## U$_{2}$Ni$_{2}$In (P4/mbm)
DFT (LDA) results
magnetic moment per atom: 0.40 Bohr magnetons per atom

## ZnLuAlSeTe3 (P1)
DFT (PBEsol) results
volume: 31.2 A^3/atom

## baddeleyite-type TiO2 (P21/c), +3% uniaxial strain along [010]
hybrid DFT (HSE06) results
calculated direct gap E$_{g}$,dir: 3.929 eV
reciprocal of the direction-averaged inverse hole effective mass: 0.993 m_e
strain energy: 7.891 meV per atom
uniaxial stress σ (positive in tension): 9.004 GPa
measured: unstrained TiO2 (anatase, I41/amd): smallest direct gap 3.5 eV, hole mass 0.8 m_e (298 K)

## BeHg$_{3}$Se$_{3}$Te (Amm2)
r2SCAN-L results
enthalpy of formation: -0.20 eV per atom

## Au$_{7}$AgCuSn$_{3}$ (Imm2), uniaxial strain ε = +1.2% along [010]
DFT (PBEsol) results
volume: 18.0 A^3/atom

## Ba$_{2}$YNbO$_{6}$ (barium yttrium niobate) (Fm-3m), uniaxial strain ε = +0.5% along [111]
MACE-MPA-0+D3(BJ) (machine-learned potential) results
strain energy: 0.192 meV per atom
uniaxial stress σ (positive in tension): 0.790 GPa

## Ag$_{5}$Zn$_{2}$ (P-1)
PET-OMat-S (machine-learned potential) results
bulk modulus B: 88 GPa

## CoPt$_{3}$ (C2/m), 120° spiral magnetic order
DFT (PBEsol) results
magnetic moment per atom: 0.00 Bohr magnetons per atom
measured: Co0.25Pt0.75 (Pm-3m): saturation moment per atom 0.7 μB

## Ti$_{4}$SnS$_{10}$ (C2/m)
r2SCAN+D3(BJ) results
remark: doubtful
reciprocal of the direction-averaged inverse hole effective mass: 0.780 m_e

## RhCu$_{7}$ (Fm-3m), -1% equibiaxial strain in (001)
r2SCAN+rVV10 results
volume: 11.6 A^3/atom

## AgIn$_{3}$As$_{2}$S$_{2}$ (P-4m2)
DFT (r2SCAN) results
remark: without LO-TO splitting
highest-frequency Γ mode without LO–TO splitting: 288 cm^-1

## Mn$_{2}$Co$_{4}$AlSn (R-3m), same cell size and shape as Mn$_{2}$Co$_{4}$AlGe
PET-OMat-S (machine-learned potential) results
G$_{VRH}$: 112.7 GPa
polycrystalline Young's modulus (Hill): 292.2 GPa
elastic stiffness constant C$_{11}$: 417.5 GPa
elastic stiffness constant C$_{12}$: 157.5 GPa
elastic stiffness constant C$_{13}$: 136.3 GPa
elastic stiffness constant C$_{33}$: 454.4 GPa

## β-tungsten monoboride (Cmcm), uniaxial strain ε = -0.8% along [010]
DFT (r2SCAN) results
volume: 10.3 A^3/atom
measured: unstrained WB (I41/amd): volume 10.27 Å³/atom (diffraction)

## Pu$_{4}$BiPb$_{3}$ (Pm-3m)
PBEsol+SOC results
remark: not the ground state
DOS within ~0.2 eV of E$_{F}$: 4.072 states/eV per atom
largest atomic spin magnetic moment: 4.649 μ_B
highest atom-resolved orbital moment m$_{L}$ in absolute value: 3.197 μ_B

## Ni2PdIn2 (P3m1)
r2SCAN-L results
enthalpy of formation: -0.20 eV per atom

## 8H-SiC (P63mc), +5.4% shear strain between [11-20] and [1-100]
hybrid DFT (HSE06) results
calculated band-gap energy: 2.18 eV
measured: unstrained SiC (8H, P63mc): band gap 2.86 eV (indirect, exciton gap)

## GaAl5P6 (P31m), +0.5% uniaxial strain along [11-20]
GFN1-xTB (tight binding) results
volume: 21.7 A^3/atom

## AlO (Imm2)
TASK results
remark: doubtful
m$_{e}$*: 0.64 m_e

## TiCrAlC (P-3m1)
DFT (LDA) results
enthalpy of formation: -0.50 eV per atom

## Ag2HgSiSe4 (Pmn21)
DFT (r2SCAN) results
calculated band-gap energy: 0.39 eV

## Ni$_{4}$AgGa (Cmmm)
GAM results
volume: 12.7 A^3/atom

## InSe (indium(II) selenide) (C2/m), -1.5% equibiaxial strain in (100)
HSE06+D3 results
remark: doubtful: the k-points may have missed a band edge, or a crossing of bands
calculated direct gap E$_{g}$,dir: 2.159 eV
measured: unstrained InSe (rhombohedral, R3m): smallest direct gap 1.35 eV

## Ag2CdGeSSe3 (Aem2)
DFT (PBEsol) results
volume: 24.8 A^3/atom

## Fe$_{3}$Pd$_{3}$Pt$_{2}$ (Pmmm), same cell size and shape as Fe$_{3}$Pd$_{3}$Ni$_{2}$
BEEF-vdW results
magnetic moment per atom: 1.27 Bohr magnetons per atom